Within DFT-HSE06, Rb₅KBi₂ (P6̄m2) is found to have a theoretical Eg of 0.3 eV.
Within DFT-HSE06, UTiSe4 (P2/m) is found to have a theoretical Eg of 0.8 eV.
SrTeS₃ (P2₁/m) was studied in DFT-HSE06, where its theoretical Eg equals 1.0 eV.
Within DFT-HSE06, Sr₂FeH₆ (Fm3̄m) is found to have a theoretical Eg of 3.7 eV.
RbK₂TlCl₄ (P2/m) was studied in DFT-HSE06, where its theoretical Eg equals 5.1 eV.
K₄U₃Si₄O₁₇ (C2/m) was studied in r²SCAN+U, where its theoretical Eg equals 1.5 eV.
W₂MoCoB₃ (Cmcm) was studied in DFT-r2SCAN, where its theoretical Eg equals 0.0 eV.
Rb₄KHg₃F₁₂ (Im3̄m) was studied in DFT-HSE06, where its theoretical Eg equals 0.0 eV.
Within DFT-HSE06, C₂₃H₂₈N₂O₅ (C2) is found to have a theoretical Eg of 4.8 eV.
Na₁₄Mn₂O₉ (P3̄) was studied in DFT-HSE06, where its theoretical Eg equals 2.0 eV.
Within DFT-r2SCAN, Hf2Te (C2/m) is found to have a theoretical Eg of 0.0 eV.
Within DFT-HSE06, CaTb₂Te₄ (P2/m) (remark: 4f levels left out) is found to have a theoretical Eg of 1.1 eV.
SrBiNpO₆ (P3̄1c) was studied in DFT-r2SCAN, where its theoretical Eg equals 1.4 eV.
RbCeRhS3 (P21/m) was studied in DFT-HSE06, where its theoretical Eg equals 0.0 eV.
Zn₂SeS (P3m1) was studied in DFT-HSE06, where its theoretical Eg equals 2.7 eV.
EuRhTeO₆ (P3̄1c) was studied in DFT-HSE06, where its theoretical Eg equals 1.5 eV.
Within DFT-r2SCAN, LiGaF₄ (Cmmm) is found to have a theoretical Eg of 6.6 eV.
NiPdSi (P-62m) was studied in DFT-HSE06, where its theoretical Eg equals 0.0 eV.
magnesium thioaluminate (R3̄m) was studied in DFT-HSE06, where its theoretical Eg equals 3.0 eV. In the lab, MgAl2S4 (Pnma) shows a band gap of 4.14 eV (single crystal, 300 K, optical energy gap).
Within DFT-HSE06, Y5AuTe4 (I4/m) is found to have a theoretical Eg of 0.0 eV.
BaSrMg2F8 (I-4) was studied in DFT-HSE06, where its theoretical Eg equals 8.9 eV.
Within DFT-HSE06, Mg₄Ga₂Sn₃ (P1̄) is found to have a theoretical Eg of 0.0 eV.
Within DFT-HSE06, europium oxysulfate (C2/c) is found to have a theoretical Eg of 2.9 eV.
Within DFT-r2SCAN, Sr2MgZn (P4/mmm) is found to have a theoretical Eg of 0.0 eV.